Computed values

formula	space group	system	functional	remark	result	measured
C3IN	P21/m	at 3 GPa	HSE06+D3	-	volume 18.1 Å³ per atom	-
tin zinc selenide SnZnSe2	P63mc	-	r²SCAN+rVV10	-	volume 26.4 Å³ per atom	-
yttrium silver oxide Y2AgO2	Fmmm	-	rVV10	-	density of states within about 0.4 eV of the Fermi level 0.211 states/eV per atom	-
Cs2Al2Se3S	Pm	-	DFT (r2SCAN)	doubtful	hole mass (harmonic mean over directions) 3.036 m_e	-
sphalerite ZnSe	-	uniaxial strain ε = +1% along [110]	DFT (PBEsol)	-	volume 22.5 Å³ per atom	unstrained ZnSe (F-43m): volume 22.55 Å³/atom (diffraction)
AgCuAl intermetallic	I4mm	-	HSEsol	-	calculated band gap 0.00 eV	-
ScAlPAs	R3m	-	r²SCAN+D3(BJ)-ATM	-	formation energy -0.86 eV per atom	-
francium silver sulfide FrAg3S2	P-3m1	-	DFT (r2SCAN)	-	lowest optical phonon at the zone centre (negative if imaginary) 41.21 cm⁻¹; mean electronic relative permittivity 4.310; long-wavelength refractive index (mean over directions) 2.076; birefringence (extraordinary less ordinary index) -0.313	-
Hf2VAu intermetallic	P4/mmm	at the lattice parameters of Ti2VAu	DFT (r2SCAN)	-	resistivity at 300 K 22.8 μΩ cm	-
TaMnFeSn intermetallic	F-43m	-	optPBE-vdW	-	shear modulus (Hill average) 110.8 GPa; Young's modulus (Hill average) 281.5 GPa; elastic constant C11 352.4 GPa; elastic constant C12 130.1 GPa; elastic constant C44 110.6 GPa	-
TeAsI	P3m1	-	r²SCAN+rVV10	-	volume 32.0 Å³ per atom	-
BAl3P3As	Pm	-	optB88-vdW	-	volume 19.0 Å³ per atom	-
Ti4Mo3Pt	Pmmm	-	AM05	-	calculated band gap 0.00 eV	-
Re2MoS3Se2Te	Cm	-	rVV10	-	volume 21.0 Å³ per atom	-
InAl3N4	Pm	+2% biaxial strain in the (010) plane, other dimensions held	DFT (r2SCAN)	-	mean distance to the nearest neighbour 1.936 Å; shortest distance from N to its first shell of neighbours 1.860 Å; longest distance from N to its first shell of neighbours 2.191 Å	-
TaAl4 intermetallic	I4/m	-	SOGGA	-	volume 15.9 Å³ per atom	-
ZrAg5 intermetallic	Cmmm	-	AM05	doubtful: it includes the strain energy of another functional's geometry	formation energy 0.05 eV per atom	-
sodium lanthanum osmium hydride NaLaOsH6	F-43m	-	HLE16	doubtful	hole mass (harmonic mean over directions) 3.018 m_e	-
ordered AlP0.5Sb0.5	Cm	-	DFT (r2SCAN)	-	density 3.488 g/cm³; mean distance to the nearest neighbour 2.450 Å; lattice constant a 13.61 Å; lattice constant b 4.113 Å; lattice constant c 7.142 Å; β of the conventional cell 100.1 °	-
AgPN2	I-42d	-	DFT (r2SCAN)	-	density 6.280 g/cm³; mean distance to the nearest neighbour 1.831 Å; lattice constant a 4.868 Å; lattice constant c 7.447 Å; mean distance from the Ag site to its 4 nearest neighbours 2.396 Å	-
ordered Cd0.5Hg0.5Se0.5S0.25Te0.25	Pm	-	PBEsol+D3(BJ)	-	energy of mixing from Cd2Hg2Se3Te and Cd2Hg2S3Te in the Pm structure 1.946 meV/atom	-
BaHN	I4mm	-	hybrid DFT (HSE06)	-	calculated smallest direct gap 2.735 eV; hole mass (harmonic mean over directions) 0.760 m_e	-
Ta4AgPd5 intermetallic	Cmmm	-	r²SCAN+rVV10	-	calculated band gap 0.00 eV	-
Mg2CoZn2Cd	C2/m	-	DFT (r2SCAN)	-	density of states within about 0.2 eV of the Fermi level 0.323 states/eV per atom; spin polarisation near the Fermi level -35.52 %; largest spin moment on one atom 1.569 μB	-
calcium zirconium nitride CaZrN2	R-3m	under biaxial strain of +1% in the (0001) plane	PET-OMat-S (machine-learned potential)	-	volume 13.6 Å³ per atom	-
CdIn2GeO6	R3	-	hybrid DFT (HSE06)	doubtful: it includes the strain energy of another functional's geometry	formation energy -1.52 eV per atom	-
TaCo2Al	P4/mmm	-	hybrid DFT (HSE06)	doubtful: it includes the strain energy of another functional's geometry	formation energy -0.15 eV per atom	-
magnesium titanium nitride MgTiN2	Pmmn	-	DFT (LDA)	-	hole mass (harmonic mean over directions) 0.442 m_e	-
InBiSe2	R3m	-	DFT (PBEsol)	-	volume 28.2 Å³ per atom	-
CuAuAgIn intermetallic	I-4m2	at the lattice parameters of PdAuAgIn	hybrid DFT (HSE06)	without LO-TO splitting	highest zone-center phonon frequency 147 cm⁻¹	-
radium barium selenide RaBaSe2	R-3m	at the lattice parameters of RaSrSe2	PET-MAD-S 1.6 (machine-learned potential)	without LO-TO splitting	highest zone-center phonon frequency 152 cm⁻¹	-
strontium calcium fluoride Sr2CaF6	Immm	-	r²SCAN+D3(BJ)-ATM	-	mean electronic relative permittivity 2.178; long-wavelength refractive index (mean over directions) 1.476	-